Computed values

Crystal & Symmetry & System & lab value & Method & Remark & Result \\
\hline
SnY$_{2}$CaO$_{6}$ & R3 & biaxially strained by +1.5% in the (10-10) plane & - & r2SCAN+rVV10 & - & strain energy 4.036 meV/atom; average in-plane normal stress (+ tensile, − compressive) 3.117 GPa \\
ordered AlP$_{0.4}$As$_{0.6}$ & Imm2 & - & - & GFN1-xTB (tight binding) & - & lowest optical phonon frequency at Γ (imaginary shown as negative) 61.06 cm⁻¹ \\
AlGaPbO$_{4}$ & P4/nbm & - & - & HSE & - & volume per atom 14.8 Å^3/atom \\
SnZn$_{2}$ & Fm-3m & - & - & PET-MAD-S 1.6 (machine-learned potential) & without LO-TO splitting & maximum zone-center phonon frequency (no LO-TO splitting) 136 cm⁻¹ \\
ZnAt2 & P42/nmc & - & - & optB86b-vdW & - & volume per atom 38.9 Å^3/atom \\
ZnCoSr$_{2}$O$_{2}$Se$_{2}$ & P3m1 & -1.5% strain along [11-20], no Poisson relaxation & - & r2SCAN+rVV10 & not the ground state & theoretical electronic band gap 0.91 eV \\
B2 FeCo & - & biaxially strained by -3% in the (111) plane & unstrained FeCo (Pm-3m): volume = 11.66 Å³/atom (diffraction) & HSE & - & volume per atom 11.3 Å^3/atom \\
Cu$_{3}$Pd & Cmcm & - & - & SG4 & - & E$_{form}$ -0.06 eV per atom \\
HgNa$_{2}$SiS$_{2}$Se$_{2}$ & Fmm2 & - & - & GGA-PBEsol & doubtful & static dielectric constant 10.5 \\
NiZnK$_{4}$Se$_{4}$ & C2/m & - & - & SevenNet-l3i5 (machine-learned potential) & - & elastic-constant Debye temperature T$_{D}$ 201.7 K \\
AlIn$_{2}$N$_{3}$ & P-3m1 & - & - & r²SCAN & - & volume per atom 11.2 Å^3/atom \\
ZnFe$_{6}$Si & P4/mmm & in the Fe$_{6}$SnSi lattice & - & PET-OMat-S (machine-learned potential) & without LO-TO splitting & maximum zone-center phonon frequency (no LO-TO splitting) 303 cm⁻¹ \\
SbScO$_{3}$ & R3m & - & - & GGA-PBEsol & - & volume per atom 14.5 Å^3/atom \\
InCuNiCo & Pmmm & - & - & HSE & - & theoretical electronic band gap 0.00 eV \\
ScZn2 & P6/mmm & - & - & LDA & - & volume per atom 16.0 Å^3/atom \\
GaCuLaSc & F-43m & - & - & r²SCAN & - & average DOS within approximately ±0.2 eV of the Fermi level 0.812 states/eV per atom; mean Fermi velocity ⟨v$_{F}$⟩ 2.461 10⁵ m/s; direction-averaged ω$_{p}$ 2.548 eV; ρ$_{0λ}$ averaged over transport directions 21.16 10⁻¹⁶ Ω m² \\